Crystal, Space group, Case, Functional, Remark, Result, experimental value
CoNiSi4, R-3m, -, rev-vdW-DF2, -, density of states within about 0.2 eV of the Fermi level 0.179 states/eV per atom, -
AlBNP, P3m1, "neutral B-on-P antisite (B_P), biaxial ε∥ = -1%, (0001) plane in the ordered lattice's basis, cell size 36 atoms", PBE, doubtful, net spin moment of the cell 0.215 μB; largest spin moment on one atom 0.033 μB, -
Pb4S3Se, R-3m, "(10-10) surface, 4.9 Å film", PBE, -, calculated band gap 1.4 eV, -
Ga5AlP6, P3m1, -, B3LYP, -, calculated widest gap near the Fermi level 2.631 eV; calculated gap between filled and empty levels 2.631 eV, -
NaYF4, -, "(11-20) film, about 8 Å thick ({110} on the underlying cubic axes), with Sb for the outermost Y", PBE, -, ionization energy 6.5 eV, -
SiC, P63/mmc, "(10-10) surface, 4.9 Å film", PBE+D3, doubtful: it includes the strain energy of another functional's geometry, surface energy 3.0 J/m2, SiC (phase not stated): mean surface energy 2.8 J/m² (ceramic)
WVO4 (010) surface, Cmmm, 10.1 Å thick layer, PBE, -, density of states within about 0.2 eV of the Fermi level 0.555 states/eV per atom, -
L12 VPt3, -, -, PBE, -, lattice constant a 3.914 Å, a = 3.87 Å (diffraction)
W2S3Se, R3m, "neutral W monovacancy (V_W) (next to 6 S), 24-atom cell, chemical potentials of the pure elements", PET-OMat-S+D3(BJ) (machine-learned potential), -, defect formation energy 6.2 eV, -
Ru3RhCo2Al6 (100) surface, P2/m, 12.4 Å thick layer, PBEsol, -, work function 4.9 eV, -
Rb2PdAgF6, I4/mmm, "(100) surface, 12.2 Å film", PBEsol, -, surface energy 0.4 J/m2, -
chalcopyrite AgInS2 (110) surface, -, 6.3 Å thick layer, r2SCAN, -, ionization energy 6.1 eV, -
InGaZnO4 (11-20) surface, R3m, 6.7 Å thick layer, PBE, -, ionization energy 6.3 eV, -
θ-Al2Cu (100) surface, I4/mcm, 8.9 Å thick layer, LDA, -, work function 4.4 eV, -
Sn2Ge3CSi4, Cm, -, LDA, doubtful: it includes the strain energy of another functional's geometry, energy of formation 0.3 eV/atom, -
Pb5S4Se (100) surface, I4/mmm, 6.3 Å thick layer, LDA, -, surface energy 0.7 J/m2, -